Calculated properties

| compound | symmetry | lab value | functional | remark | formation energy [eV atom⁻¹] |
|---|---|---|---|---|---|
| CClN | R3m | - | r²SCAN+D3(BJ) | - | 0.29 |
| F6 N1 O2 Ta1 | C2/m | - | r²SCAN+D3(BJ) | - | -2.31 |
| Ga1 O1 Sc3 | Pmmm | - | MACE-MPA-0 (machine-learned potential) | - | -1.47 |
| S1 Se3 Sn5 Te1 | I4mm | - | mBEEF | doubtful: it includes the strain energy of another functional's geometry | -0.28 |
| Ti2Rh2In | P4/mbm | - | MACE-MPA-0 (machine-learned potential) | - | -0.66 |
| Au3 Ga1 La4 | Pmm2 | - | PET-OMat-S (machine-learned potential) | - | -0.76 |
| Cd5 Hg2 Se7 | R3m | - | PET-OMat-S (machine-learned potential) | - | -0.50 |
| AgSb2Te4 | R-3m | - | SCAN+rVV10 | - | -0.08 |
| O3 Pb1 Sr1 | Pm-3m | O3 Pb1 Sr1 (Pnma): formation enthalpy = -949.4 kJ/mol, or -1.968 eV/atom (powder, 298.15 K, isoperibol solution calorimetry in 6M HCl) | RPA@r²SCAN | - | -1.80 |
| Co2 Hf2 Pt1 | P4/mbm | - | r2SCAN | - | -0.57 |
| Al1 As1 Ga1 Sb1 | P2/m | - | MS0 | - | -0.13 |
| Ca2Ni2Cu | Immm | - | AM05 | doubtful: it includes the strain energy of another functional's geometry | -0.10 |